Computed values

Calculations on ZnAuNiSr (space group R3m, #160) (on the lattice of SrNiCuZn) with HSE yield a lowest Γ-point phonon frequency excluding acoustic modes (imaginary reported as negative) of 84.55 1/cm. With PET-OMat-S (machine-learned potential), we obtain for Al4NiGe (space group P4/mmm, #123) a lowest Γ-point phonon frequency excluding acoustic modes (imaginary reported as negative) of 113.8 1/cm. With r²SCAN, we obtain for SrMn2C2 (space group I4/mmm) a lowest Γ-point phonon frequency excluding acoustic modes (imaginary reported as negative) of 83.10 1/cm. With GGA-PBEsol, we obtain for 211 MAX phase AlTa2C (+2.4% biaxial strain in the (10-10) plane) a lowest Γ-point phonon frequency excluding acoustic modes (imaginary reported as negative) of 58.67 1/cm. Calculations on Zn2Zr7HfMg2 (space group I4mm, #107) (+2% uniaxial strain along [001]) with GGA-PBEsol yield a lowest Γ-point phonon frequency excluding acoustic modes (imaginary reported as negative) of 69.08 1/cm. As measured, SnO2 (P42/mnm) has a thermal conductivity of 30.3 W/(m K) (ceramic, 311 K, 98% SnO2, bulk density 6.62 g/cm3), a thermal conductivity of 55 W/(m K) (rutile, in the basal plane) and a thermal conductivity of 98 W/(m K) (along c, 300 K). Calculations on rutile SnO2 with GGA-PBEsol yield a lowest Γ-point phonon frequency excluding acoustic modes (imaginary reported as negative) of 103.6 1/cm, an average lattice thermal conductivity at 300 K of 36.17 W m-1 K-1, a lattice contribution to the thermal conductivity normal to the c axis at 300 K of 30.03 W m-1 K-1, a κph ∥ c at 300 K of 48.45 W m-1 K-1 and an isotropic average of the lattice thermal conductivity tensor at 300 K in the absence of isotopic disorder of 38.08 W m-1 K-1. With PET-MAD-S 1.6 (machine-learned potential), we obtain for TiOs2Pb (space group Fm-3m) a lowest Γ-point phonon frequency excluding acoustic modes (imaginary reported as negative) of 150.4 1/cm. With r²SCAN, we obtain for CdZnFe2Ti8 (space group I4/mmm, #139) a lowest Γ-point phonon frequency excluding acoustic modes (imaginary reported as negative) of 108.2 1/cm. Calculations on BaCaPtAl (space group R3m) with SevenNet-l3i5 (machine-learned potential) yield a lowest Γ-point phonon frequency excluding acoustic modes (imaginary reported as negative) of 56.38 1/cm. With r²SCAN, we obtain for PbCdCu2S2Se2 (space group C2, #5) a lowest Γ-point phonon frequency excluding acoustic modes (imaginary reported as negative) of 54.02 1/cm. Calculations on AgRh2Zr (space group P4/mmm, #123) with PET-OMat-S (machine-learned potential) yield a lowest Γ-point phonon frequency excluding acoustic modes (imaginary reported as negative) of 118.8 1/cm. Calculations on CdSrNBr (space group R-3m, #166) with r²SCAN yield a lowest Γ-point phonon frequency excluding acoustic modes (imaginary reported as negative) of 13.83 1/cm, an orientationally averaged electronic relative permittivity εr,∞ of 5.754 and a mean long-wavelength refractive index of 2.399. With HISS, we obtain for Al3Ga2Ta (space group P-4m2, #115) a lowest Γ-point phonon frequency excluding acoustic modes (imaginary reported as negative) of 102.0 1/cm. With PET-OMAD-S (machine-learned potential), we obtain for GaCuPdBa (space group R3m, #160) (+3% biaxial strain in the (0001) plane) a lowest Γ-point phonon frequency excluding acoustic modes (imaginary reported as negative) of 43.53 1/cm. With r2SCAN+D3(BJ), we obtain for Zn6Te5S (space group Cm) (+2% biaxial strain in the (001) plane, other dimensions held) a lowest Γ-point phonon frequency excluding acoustic modes (imaginary reported as negative) of 36.83 1/cm. Calculations on AlGa2AuSc3Ge2 (space group Amm2, #38) with GGA-PBEsol yield a lowest Γ-point phonon frequency excluding acoustic modes (imaginary reported as negative) of 64.25 1/cm, a λe-ph of 0.641 and an electronic MFP λe (T = 300 K) of 2.880 nm.